{"formula": "HfTi5N6", "sg": "#187", "xc": "PBEsol", "D_calc [g/cm^3]": 7.153, "avg. NN distance r_NN [angstrom]": 2.128, "lattice parameter a [angstrom]": 2.956, "unit cell dimension c [angstrom]": 15.39, "Ti-site bond length averaged over the 6 nearest neighbours [angstrom]": 2.123}
{"formula": "V2SSe3", "case": "sheet, on the lattice of W2SSe3", "xc": "r2SCAN", "remark": "doubtful", "ionization energy [eV]": 5.78}
{"formula": "Co4GaGe3", "sg": "#146", "case": "(11-20) plane strained biaxially by -2%", "xc": "PBEsol", "unit cell dimension c [angstrom]": 7.850, "D_calc [g/cm^3]": 9.243, "avg. NN distance r_NN [angstrom]": 2.346, "shortest Ga–neighbor distance in the first coordination shell [angstrom]": 2.371, "largest Ga–ligand distance in the first coordination shell [angstrom]": 2.857, "out-of-plane strain normal to (11-20) [%]": 1.849}
{"formula": "IrNi5Cu2Al8", "sg": "#65", "xc": "PBE", "remark": "doubtful: it includes the strain energy of another functional's geometry", "E_form [eV atom⁻¹]": -0.56}
{"formula": "rhombohedral BiAlO3", "sg": "R3c", "xc": "HSEsol", "calculated energy gap [eV]": 3.94}
{"formula": "rhombohedral scandium(III) fluoride", "sg": "#167", "xc": "HSE06", "calculated energy gap [eV]": 8.84}
{"formula": "Mg4ZnO5", "sg": "I4/m", "case": "+2% biaxial strain in the (001) plane", "xc": "PBEsol", "total energy per atom referenced to zero strain [meV atom⁻¹]": 6.529, "half-trace of the in-plane stress tensor (compression negative) [GPa]": 5.556}
{"formula": "Mg2CeCu9", "sg": "P63/mmc", "xc": "LDA", "E_form [eV atom⁻¹]": -0.13}
{"formula": "Zr3Si3N8", "sg": "P-6", "xc": "PBE", "calculated direct gap E_g,dir [eV]": 2.104}
{"formula": "FeTaS4", "sg": "#187", "xc": "LDA", "N(E) within ~0.2 eV of E_F [states/eV per atom]": 0.670, "spin polarization ratio near the Fermi energy [%]": -14.13, "largest atomic spin magnetic moment [Bohr magnetons]": 1.310}
{"formula": "D023 zirconium trialuminide", "case": "at p = 5 GPa", "xc": "r2SCAN", "volume [Å³ per atom]": 16.5, "experimental value": "ZrAl3 (I4/mmm) at ambient pressure: volume 17.26 Å³/atom (diffraction)"}
{"formula": "8H-carborundum", "sg": "#186", "case": "(0001) plane strained biaxially by -1.5%", "xc": "CHGNet 0.3.0 (machine-learned potential)", "total energy per atom referenced to zero strain [meV atom⁻¹]": 4.724, "half-trace of the in-plane stress tensor (compression negative) [GPa]": -5.460}